First-principles data

At the DFT (PBE) level, Cu3TaSe3S in R3m shows a V/N of 23 Å^3/atom.
According to PBE+D3(BJ), 3R-niobium disulfide in R3m has a V/N of 18 Å^3/atom.
According to PBE+D4, In2PN in P-4m2 has a V/N of 20 Å^3/atom.
At the DFT (PBEsol) level, In4Ga2P3Sb3 in C2 shows a V/N of 28 Å^3/atom.
At the DFT (PBEsol) level, Ge4BiSb3Se10 in Pm shows a V/N of 26 Å^3/atom.
According to PBE+D3(BJ), InAlSb2 in P-4m2 has a V/N of 32 Å^3/atom.
Measurements on MoS2 (R3m) find a volume of 17.73 Å³/atom (diffraction). According to GFN1-xTB (tight binding), 3R-MoS2 in R3m (remark: doubtful: it relaxed to a cell whose proportions differ from the given one's by over 8%) has a V/N of 18 Å^3/atom.
According to SevenNet-l3i5 (machine-learned potential), defect chalcopyrite zinc gallium telluride has a V/N of 32 Å^3/atom.
According to DFT (PBE), Ga4Al3InSb8 in P3m1 has a V/N of 31 Å^3/atom.
Experiment gives InTaO4 (P2/c) a volume of 11.98 Å³/atom (diffraction). At the DFT (r2SCAN) level, wolframite indium tantalate shows a V/N of 12 Å^3/atom.
At the DFT (r2SCAN) level, In2AsP in P-4m2 shows a V/N of 27 Å^3/atom.
As measured, WO3 (P21/c) has a volume of 13.24 Å³/atom (diffraction). At the PET-OMAD-S (machine-learned potential) level, tungsten trioxide in R-3m shows a V/N of 14 Å^3/atom.
According to DFT (PBEsol), WTi3C4 in R-3m has a V/N of 10 Å^3/atom.
According to PET-MAD-S 1.6 (machine-learned potential), Si2GeN4 in Imma has a V/N of 9 Å^3/atom.
At the DFT (PBEsol) level, KAgIn2Se4 in I-4 (remark: doubtful: it relaxed to a cell whose proportions differ from the given one's by over 8%) shows a V/N of 30 Å^3/atom.
At the DFT (PBE) level, InAl3NAs3 in Pmm2 shows a V/N of 21 Å^3/atom.
At the PET-OMAD-S+D3(BJ) (machine-learned potential) level, Bi4SSeTe4 in C2/m shows a V/N of 29 Å^3/atom.
Experiment gives AlN (P63mc) a volume of 10.43 Å³/atom (diffraction). At the PET-OMat-S+D3(BJ) (machine-learned potential) level, wurtzite aluminum nitride in P63mc shows a V/N of 10 Å^3/atom.
According to PET-OMat-S+D3(BJ) (machine-learned potential), WSeTe in P-3m1 has a V/N of 22 Å^3/atom.
Measurements on Ag (Fm-3m) find a volume of 16.87 Å³/atom (diffraction). At the MACE-MPA-0 (machine-learned potential) level, Ag in Cmcm shows a V/N of 18 Å^3/atom.
As measured, LiIr3 (Imm2) has a volume of 13.57 Å³/atom (diffraction). According to DFT (PBEsol), LiIr3 in Imm2 has a V/N of 13 Å^3/atom.
As measured, Ni2In3 (P-3m1) has a volume of 17.65 Å³/atom (diffraction). At the DFT (PBE) level, Ni2In3 in P-3m1 shows a V/N of 18 Å^3/atom.
According to PET-OMat-S+D3(BJ) (machine-learned potential), In2NAs in Pmn21 has a V/N of 21 Å^3/atom.
According to DFT (PBEsol), TaNbO5 in Pmn21 has a V/N of 14 Å^3/atom.